Q: What does DFT-HSE06 give for trigonal NiSnBr<sub>6</sub> (space group P-31c)?
A: The calculated energy gap is 2.96 eV.

Q: What does DD-r²SCANH with spin-orbit coupling give for gamma-CuI (space group F-43m)?
A: The calculated energy gap is 2.91 eV.
In the lab, it shows a band gap of 3.0 eV (approximate).

Task: estimate the DFT-HSE06 result for monoclinic Ag<sub>2</sub>TeSe<sub>2</sub> (space group C2/m).
Answer: calculated energy gap 0.00 eV

Task: estimate the r²SCAN+rVV10 result for stannite CZGeS (space group I-42m).
Answer: calculated energy gap 0.77 eV
When it is measured, the band gap is 2.25 eV (stannite, 300 K, direct).

Q: What does HSEsol give for trigonal Mg<sub>4</sub>Mo<sub>2</sub>O<sub>9</sub> (space group P-3c1)?
A: The calculated energy gap is 1.44 eV.

Task: estimate the r²SCANh result for Mg2CdZnSe4 (space group I-42m).
Answer: calculated energy gap 2.80 eV

Task: estimate the DFT-HSE06 result for rhombohedral CdZnSeS (space group R3m).
Answer: calculated energy gap 1.63 eV
Experimentally, Cd0.5Zn0.5S0.5Se0.5 (wurtzite, P63mc) has a band gap of 2.45 eV (film, 300 K, optical transmission).

Q: What does r²SCANh give for trigonal Sr<sub>3</sub>Al<sub>3</sub>TaSi<sub>2</sub>O<sub>14</sub> (space group P321)?
A: The calculated energy gap is 6.23 eV.

Q: What does DD-r²SCANH with spin-orbit coupling give for monoclinic CdGeO<sub>3</sub> (space group C2/c)?
A: The calculated energy gap is 4.52 eV.

Q: What does DFT-HSE06 give for monoclinic AgZnGaS<sub>3</sub> (space group Cc)?
A: The calculated energy gap is 2.29 eV.

Task: estimate the DD-RSH-CAM with spin-orbit coupling result for LaRhF6 (space group R-3).
Answer: calculated energy gap 8.42 eV

Task: estimate the DFT-HSE06 result for monoclinic LaTaN<sub>3</sub> (space group P2<sub>1</sub>/c).
Answer: calculated energy gap 1.43 eV

Q: What does DFT-r2SCAN give for vaterite-type ErBO<sub>3</sub> (space group C2/c) (remark: 4f levels left out)?
A: The calculated energy gap is 6.26 eV.

Q: What does DFT-r2SCAN give for tetragonal Ca<sub>2</sub>LaAgF<sub>8</sub> (space group I4/mmm)?
A: The calculated energy gap is 4.00 eV.

Q: What does DFT-HSE06 give for monoclinic InTaO<sub>4</sub>?
A: The calculated energy gap is 5.34 eV.

Task: estimate the DD-r²SCANH with spin-orbit coupling result for ilmenite-type AgSbO<sub>3</sub>.
Answer: calculated energy gap 2.81 eV
Measurements on it find a band gap of 2.5 eV (ilmenite, ceramic, 300 K, spectroscopic ellipsometry).